DFT results

The (010) surface of BaMg2S3 (Immm) was studied in DFT (r2SCAN), where its ionization energy equals 4.94 eV.
Within DFT (r2SCAN), Ni2FeSbO6 (#146) is found to have a net magnetic moment of 0.00 μB/atom.
Within DFT (r2SCAN), ordered Mg0.25Hg0.25Zn0.5Se (#82) is found to have a bulk modulus of 57 GPa.
Within DFT (PBEsol), chalcopyrite AgGaS2 (temperature: 300) is found to have a lattice thermal conductivity along c at 300 K by the Boltzmann equation in PBEsol of 1.24 W/(m K). Experiment gives it a thermal conductivity of 1.4 W/(m K) (along c, 300 K).
Within DFT (r2SCAN), the Ca9Bi3N2 (10-10) surface (#164) is found to have a surface energy of 0.64 J/m2.
Within DFT (r2SCAN), Ca3GdTe4 (Pmmm) (remark: the magnetic order is undecided) is found to have a net magnetic moment of 0.00 μB/atom.
Within r2SCAN with independent particles and HSE06's gap, at long wavelengths, ordered MoTe0.5Se1.5 (#156) is found to have a long-wave birefringence by independent particles of 0.746 and a long-wave refractive index by independent particles of 3.76.
Within r2SCAN+rVV10, SrMg2Sb2 (#164) is found to have a volume of 30.0 Å³/atom. In the lab, it shows a volume of 29.96 Å³/atom (diffraction).
Within DFT (r2SCAN), the Mn6FeRh (001) surface (#123) is found to have a surface energy of 2.00 J/m2.
Within DFT (r2SCAN), the Sr2LaN2 (01-18) surface (#166) is found to have a surface energy of 0.48 J/m2.
Within DFT (r2SCAN), RhPtZn3Sn2 (#194) is found to have a ratio of the second-greatest to the greatest of the three principal plasma energies of 1, a share of sunlight that a flat surface absorbs of 38 %, a transmittance of daylight through a film 10 nm thick of 31 %, a plasmonic quality −ε1/ε2 at 800 nm of 0.56, a reflectance at 800 nm of 59 % and a contrast of the reflectance between polarisations at 800 nm of 27 points.
Within r2SCAN, from the optical spectrum, Nb3Si (#82) is found to have a plasma energy of the free electrons of 1.65 eV.
Within DFT (r2SCAN), MgS (F-43m) is found to have a lattice thermal conductivity along a at 300 K by the Boltzmann equation in r2SCAN of 43.36 W/(m K), a lattice thermal conductivity along b at 300 K by the Boltzmann equation in r2SCAN of 43.36 W/(m K), a lattice thermal conductivity along c at 300 K by the Boltzmann equation in r2SCAN of 43.36 W/(m K), a free path beyond which half of the heat is carried at 300 K by the Boltzmann equation in r2SCAN of 66.2 nm, a mean lattice thermal conductivity with one isotope of each element at 300 K by the Boltzmann equation in r2SCAN of 46.05 W/(m K) and a share of the heat-carrying phonons' scattering that is by four-phonon collisions in r2SCAN at 300 K of 11.7 %.
Within DFT (r2SCAN), ZrSnSe4 (#44) is found to have a net magnetic moment of 0.00 μB/atom.
Ba2Si5N8 (#31) was studied in DFT (r2SCAN), where its formation energy equals -1.37 eV/atom.
the GaSb2Te (110) surface (#123) was studied in r2SCAN+rVV10, where its surface energy equals 0.41 J/m2.
Within G0W0 from r2SCAN, In3Se2S2 (#12) is found to have a narrowing of the bands at the Fermi level by G0W0 from r2SCAN of -4 %, an occupied bandwidth by G0W0 from r2SCAN of 7.69 eV and a quasiparticle weight Z at the Fermi level by G0W0 from r2SCAN of 0.701.
Within Boltzmann equation in r2SCAN, La2TiO5 (#63) is found to have a share of the lattice thermal conductivity that is tunnelling between modes at 300 K by the Boltzmann equation in r2SCAN of 16.38 %, a ratio of the best direction's lattice thermal conductivity to the worst's at 300 K by the Boltzmann equation in r2SCAN of 2.67, a lattice thermal conductivity in its worst direction at 300 K by the Boltzmann equation in r2SCAN of 1.76 W/(m K), a mean width of the phonons, as a share of their frequency, at 300 K by the Boltzmann equation in r2SCAN of 4.19 % and a mean lattice thermal conductivity in r2SCAN at 300 K of 3.11 W/(m K).
BiTi2O2 (#139) was studied in DFT (r2SCAN), where its net magnetic moment equals 0.00 μB/atom.
Within DFT (r2SCAN), Ga2GeO5 (#58) is found to have a lattice thermal conductivity in its best direction at 300 K by the Boltzmann equation in r2SCAN of 3.47 W/(m K).
ScNiRhSi3 (I4/mmm) was studied in DFT (r2SCAN), where its phonon-limited resistivity at 300 K equals 39.0 μΩ cm.
The (01-18) surface of Sc4GeS3 (R-3m) was studied in DFT (r2SCAN), where its surface energy equals 0.68 J/m2.
Ni2GaS3 (Cc) was studied in DFT (PBEsol), where its density equals 4.71 g/cm³, its energy above competing phases equals 56 meV/atom and its states at Fermi level equals 0.79 per eV per atom.
Within hybrid DFT (HSE06), ZrNbO4 (#12) is found to have a calculated least direct gap of 1.35 eV.
Ti4Ta3Ni (#229) was studied in DFT (r2SCAN), where its net magnetic moment equals 0.00 μB/atom.
Al4SiC4 (Pnma) was studied in DFT (r2SCAN), where its volume equals 11.2 Å³/atom. Experimentally, Al4SiC4 (P63mc) has a volume of 11.20 Å³/atom (298 K, diffraction).
Within DFT (r2SCAN), Sc3Ni2Zn3 (#63) is found to have a volume of 16.5 Å³/atom.
Sr2MnSbO6 (#87) was studied in Boltzmann equation in r2SCAN, where its share of the lattice thermal conductivity that is tunnelling between modes at 300 K by the Boltzmann equation in r2SCAN equals 9.06 % and its mean width of the phonons, as a share of their frequency, in r2SCAN at 300 K equals 2.9 %.
Within DFT (r2SCAN), NbCuSi (#62) is found to have a density of 7.33 g/cm³, an energy above competing phases of 23 meV/atom, a cohesive energy of 5.50 eV/atom and a states at Fermi level of 0.11 per eV per atom.
Within the Boltzmann equation for a metal (r2SCAN, scaled by Ziman's formula, with PBEsol's spin-orbit correction), Ta3GaSi (#26) (spin-orbit: if heavy) is found to have a phonon-limited resistivity at 77 K by Ziman's formula in r2SCAN, with any correction for spin-orbit coupling of 6.65 μΩ cm.
GaVO3 (R-3) was studied in r2SCAN+U, where its net magnetic moment equals 0.00 μB/atom.
Within r2SCAN+rVV10, Mg3TeO6 (#148) is found to have a formation energy of -2.42 eV/atom.